| formula | symmetry | case | method | remark | result | experiment |
|---|---|---|---|---|---|---|
| BeCdGe2P4 | I-4 | point defect Ag_{Cd}, 1/5 substitution | r²SCAN | - | computed widest gap near the Fermi level 1.127 eV; computed gap between filled and empty levels 0.000 eV | - |
| SrPbTi2O6 | P-1 | - | DSH | - | computed widest gap near the Fermi level 4.774 eV; computed gap between filled and empty levels 4.774 eV | Pb0.5Sr0.5TiO3 (alloy): optical gap = 3.55 eV (film) |
| Hg2Zn3SeTe4 | Cm | point defect S_{Te} (site 3 of 4), 1/12 substitution | HSEsol | - | computed widest gap near the Fermi level 0.414 eV; computed gap between filled and empty levels 0.414 eV | - |
| SnGeBi4Te8 | - | point defect Sb_{Bi} (site 1 of 2) in a sheet, Sb doping level: 25% | TASK | - | computed widest gap near the Fermi level 1.156 eV; computed gap between filled and empty levels 1.156 eV | - |
| silver tricyanomethanide | Cm | - | HSE06+D3(BJ) | - | computed widest gap near the Fermi level 4.709 eV; computed gap between filled and empty levels 4.709 eV | - |
| Ba2Sc2O5 | P4/mmm | point defect Pb_{Ba} (8-fold site), 1/8 substitution | evGW@r2SCAN | - | computed widest gap near the Fermi level 3.387 eV; computed gap between filled and empty levels 3.387 eV | - |
| Pb7SnSe8 | P-1 | - | HSE06 | - | computed widest gap near the Fermi level 0.603 eV; computed gap between filled and empty levels 0.603 eV | - |
| AgCd2GaS2Se2 | Pm | point defect V_{S}^{0} (next to 2 Cd and 2 Ga), supercell of 32 atoms | r²SCAN | - | computed widest gap near the Fermi level 0.597 eV; computed gap between filled and empty levels 0.000 eV | - |
| Cd3HgZn3Te7 | Cm | - | HSE06 | - | computed widest gap near the Fermi level 1.423 eV; computed gap between filled and empty levels 1.423 eV | - |
| lithium niobate-type zinc metagermanate | - | - | r²SCAN | - | computed widest gap near the Fermi level 2.376 eV; computed gap between filled and empty levels 2.376 eV | - |
| LaAlTa2O8 | Cm | - | r2SCAN+D3(BJ) | - | computed widest gap near the Fermi level 3.883 eV; computed gap between filled and empty levels 3.883 eV | - |
| rhombohedral barium bismuthate | - | point defect Mg_{Bi} (site 1 of 2), Mg doping level: 25% | HSE06 | - | computed widest gap near the Fermi level 0.763 eV; computed gap between filled and empty levels 0.000 eV | - |
| Ag2Al2SSe3 | C2 | - | SCAN+rVV10 | - | computed widest gap near the Fermi level 1.865 eV; computed gap between filled and empty levels 1.865 eV | - |
| Sr2InSbO6 | P21/c | Y substituting for Sr, 12.5% Y | HSE06 | - | computed widest gap near the Fermi level 3.280 eV; computed gap between filled and empty levels 0.000 eV | Sr2InSbO6 (P21/c): optical gap = 4.0 eV (roughly, leaving aside a weak absorption at lower energies, at room temperature, by diffuse reflectance, on a powder) |
| chalcopyrite zinc germanium phosphide | I-42d | - | DD-r2SCANH | - | computed widest gap near the Fermi level 1.910 eV; computed gap between filled and empty levels 1.910 eV | band gap = 2.2 eV (chalcopyrite, 298 K) |
| MoZnInF6 | P312 | - | HSE06 | - | computed widest gap near the Fermi level 3.765 eV; computed gap between filled and empty levels 3.765 eV; largest spin moment on one atom 2.615 μB | - |
| Ca3GeS4 | Pmm2 | point defect Te_{S} (next to 2 Ca and 4 Ge), 1/16 substitution | B3PW91 | - | computed widest gap near the Fermi level 2.080 eV; computed gap between filled and empty levels 2.080 eV | - |
| TeSe2 | - | point defect Bi_{Te} in a sheet, 1/12 substitution | HSE06 | doubtful: the cells may differ in a second way, such as a distortion that only some of them made, so their differences needn't come from the stated change | computed widest gap near the Fermi level 1.566 eV; computed gap between filled and empty levels 1.566 eV | - |
| ZrTi2Sn2S10 | - | nanosheet | HSE06 | - | computed widest gap near the Fermi level 1.437 eV; computed gap between filled and empty levels 1.437 eV | - |
| Ge2S3Se | Cm | I substituting for Se, 16.7% I | r2SCAN+rVV10 | - | computed widest gap near the Fermi level 1.322 eV; computed gap between filled and empty levels 0.150 eV | - |
| Be2SSe | P-4m2 | - | PBEsol | - | computed widest gap near the Fermi level 2.303 eV; computed gap between filled and empty levels 2.303 eV | - |
| Li2AgBiCl6 | R3 | point defect Pb_{Bi}, 1/4 substitution | HSE06 | - | computed widest gap near the Fermi level 3.688 eV; computed gap between filled and empty levels 0.000 eV | - |
| Ba2AgSbO6 | I4/m | point defect V_{O}^{0} (5-fold site), supercell of 50 atoms | r2SCAN+D3(BJ) | doubtful | computed widest gap near the Fermi level 1.103 eV | - |
| LiYPo2 | R-3m | neutral Y vacancy, 28-atom cell | PBEsol | - | computed widest gap near the Fermi level 0.552 eV; computed gap between filled and empty levels 0.000 eV | - |